Calculated properties

Crystal & Space group & Case & lab value & Theory & Remark & Result \\
\hline
spinel Sc$_{2}$MnSe$_{4}$ & - & neutral vacancy on the manganese sublattice (VMn), 28-atom simulation cell, with respect to the elemental phases & - & AM05 & doubtful: it includes the strain energy of another functional's geometry & ΔE$_{f}$ 1.38 eV \\
CaFCl(11$\bar{2}$0) surface & P6$_{3}$/mmc & 7.9-Å-thick slab & - & PBE+D3(BJ) & - & electron affinity χ 1.18 eV \\
WMoSe$_{3}$Te & P3m1 & tantalum substitutional on tungsten (TaW), 1/4 substitution & - & HSE06 hybrid DFT & doubtful & net spin magnetic moment per cell 0.500 Bohr magnetons; maximum site-projected spin moment 0.087 Bohr magnetons \\
YCBr & - & nitrogen substitutional on carbon (NC) in a sheet, x_N = 25% & - & DFT (PBE) & doubtful & work function φ 4.38 eV \\
ZrTi$_{3}$N$_{4}$ & R$\bar{3}$m & - & - & PET-MAD-S 1.6 (machine-learned potential) & - & formation enthalpy -1.95 eV atom⁻¹ \\
CdSnSeTe & R3m & neutral tin-on-selenium antisite defect (SnSe), 28-atom simulation cell, with respect to the elemental phases & - & DFT (PBE) & - & ΔE$_{f}$ 1.30 eV \\
WMoSi$_{4}$ & - & (010)-oriented slab, ~8 Å thick ({001} of the parent tetragonal lattice), outermost Si replaced by Al & - & DFT (PBEsol) & - & work function φ 3.32 eV \\
HfTiGeSi$_{3}$ & C2 & - & - & DFT (PBE) & - & mean atomic volume 15.7 Å³ per atom \\
HfTa$_{2}$C$_{3}$ & Immm & - & - & r2SCAN meta-GGA & - & formation enthalpy -0.91 eV atom⁻¹ \\
AgCl & P63mc & (10-10) surface, 10.9 Å film & - & DFT (PBEsol) & - & surface energy σ 0.01 J/m^2 \\
HfZrTiN$_{3}$(11$\bar{2}$0) surface & P3m1 & 7.8-Å-thick slab & - & r2SCAN meta-GGA & - & density of states within about 0.2 eV of the Fermi energy 0.481 states/eV per atom \\
SnSiO$_{4}$(110) surface & I4$_{1}$/amd & 9.3-Å-thick slab & - & DFT (PBE) & - & calculated E$_{g}$^dir 1.788 eV \\
Ga$_{2}$AlPSb$_{2}$ & P3m1 & neutral vacancy on the antimony sublattice (VSb) (next to 3 Al and 1 Ga), 24-atom supercell & - & DFT (PBEsol) & - & density of states within about 0.4 eV of the Fermi energy 0.174 states/eV per atom \\
La$_{2}$GaAlO$_{6}$(11$\bar{2}$0) surface & R$\bar{3}$ & 10.8-Å-thick slab & - & PBE+D3(BJ) & doubtful: it includes the strain energy of another functional's geometry & surface energy σ 1.54 J/m^2 \\
GaN & Cmc21 & under -1.2% of biaxial strain in the (11-20) plane & - & DFT (PBEsol) & - & a 3.207 angstrom; b 5.444 angstrom; c 5.121 angstrom \\
vacancy-ordered double perovskite Cs2WCl6 & Fm-3m & (111) surface, 6.1 Å film & - & DFT (PBE) & - & average distance from each atom to its closest neighbor 2.666 angstrom; height difference between the highest and lowest nuclei in the film 2.757 angstrom; minimum atomic pair distance r$_{min}$ 2.394 angstrom \\
AlCu & P$\bar{6}$m2 & cobalt substitutional on copper (CoCu), 1/18 substitution & - & r2SCAN meta-GGA & - & density of states within about 0.4 eV of the Fermi energy 0.203 states/eV per atom \\
TaW$_{2}$Mo$_{2}$ & I4/mmm & - & - & EAM (force field) & without LO-TO splitting & highest Γ-point phonon frequency 216 cm⁻¹ \\
Bi$_{2}$Te$_{3}$ (bismuth telluride) & R$\bar{3}$m & atomically thin sheet, 1-layer-thick film & - & vdW-DF-cx & - & effective mass of electrons 0.10 m_e \\
WTiO$_{4}$ & Imm2 & - & - & rev-vdW-DF2 & - & density of states within about 0.4 eV of the Fermi energy 0.299 states/eV per atom \\
SnGeS2Se2 & - & sheet & - & r2SCAN meta-GGA & - & electron affinity χ 5.66 eV \\
GaTe (gallium telluride) & R3m & - & GaTe (C2/m): volume 29.94 Å³/atom (diffraction) & r2SCAN+D3(BJ) & - & mean atomic volume 30.4 Å³ per atom \\
NbSbI & P$\bar{6}$m2 & tellurium substitutional on iodine (TeI), x_Te = 25% & - & DFT-LDA & - & density of states within about 0.4 eV of the Fermi energy 0.602 states/eV per atom \\
W$_{3}$MoO$_{12}$ & P4 & neutral vacancy on the oxygen sublattice (VO) (site 4 of 6), 32-atom simulation cell, with respect to the elemental phases & - & DFT (PBEsol) & - & ΔE$_{f}$ 2.90 eV \\
In2SeS & R3m & - & - & PBE+D3(BJ) & - & mean atomic volume 27.5 Å³ per atom \\
Ag$_{2}$S (silver sulfide) & P4$_{3}$2$_{1}$2 & (100) surface plane, 8.9-Å-thick slab & - & DFT-LDA & doubtful: it includes the strain energy of another functional's geometry & surface energy σ 0.44 J/m^2 \\
LaSO(110) surface & Cmce & 10.9-Å-thick slab & - & PBE0@PBE & - & valence band maximum below the vacuum level 4.60 eV \\
WMoSe$_{4}$ & Pmma & - & Mo0.5W0.5Se2 (monolayer, P63/mmc): optical gap 1.63 eV (monolayer, 12 K, photoluminescence) & optB88-vdW & - & calculated energy band gap 0.81 eV \\
GeS$_{2}$ (germanium disulfide) & P3$_{2}$21 & (10$\bar{1}$0) surface plane, 11.5-Å-thick slab & - & HSE06 hybrid DFT & - & calculated E$_{g}$^dir 3.062 eV \\
CrTaN$_{2}$(010) surface & Cm & 6.2-Å-thick slab & - & r2SCAN meta-GGA & not the ground state; doubtful: it includes the strain energy of another functional's geometry & surface energy σ 1.78 J/m^2 \\
KTaO$_{3}$ (potassium tantalate) & P4mm & - & KTaO3 (Pm-3m): volume 12.69 Å³/atom (298 K, diffraction) & r2SCAN meta-GGA & - & mean atomic volume 12.7 Å³ per atom \\
Al4As3Sb & Cm & - & - & MACE-MPA-0+D3(BJ) (machine-learned potential) & - & mean atomic volume 24.0 Å³ per atom \\